First-principles data

At the DFT-PBEsol level, NaLiTi2O4 (C2/m) (remark: doubtful: it includes the strain energy of another functional's geometry) shows a ΔHf of -2.77 eV per atom.

According to DFT-PBEsol, P_S (site 2 of 2) in trigonal Zn3S2Se (P3m1, no. 156) (1 of 8 replaced) has a lattice parameter a of 3.840 Å, a unit cell dimension c of 9.495 Å, a mean dopant–neighbour distance over the 4 closest atoms of 2.295 Å and a relative change in volume per atom of 0.012 %.

At the HSEsol level, the (11-20) surface of Sn2SSe (R-3m) (8.4 Å film) shows a computed Eg^dir of 1.508 eV.

At the HSEsol level, a (110)-oriented surface of alpha-thorium silicate (thickness t = 5.0 Å) shows a computed Eg^dir of 5.309 eV.

At the HSE06@PBE level, a (001)-oriented surface of B1 magnesium sulfide (thickness t = 7.8 Å) shows a computed band-gap energy of 3.84 eV.

At the DFT-PBEsol level, a (11-20)-oriented surface of trigonal ordered CdSe0.5Te0.5 (P3m1, no. 156) (thickness t = 8.9 Å) shows an ionization potential of 5.59 eV.

When bulk TaSi2 (P6422) is measured, the band gap is 0 eV (a metal, no gap). At the DFT-PBEsol level, a (001)-oriented surface of orthorhombic tantalum disilicide (TaSi2) (Fddd, no. 70) (thickness t = 6.5 Å) shows a computed band-gap energy of 0.00 eV.

According to vdW-DF-C09, a (001) slab of magnesium metasilicate (MgSiO3) (≈7-Å-thick layer) has an E_vac − E_CBM of 3.54 eV.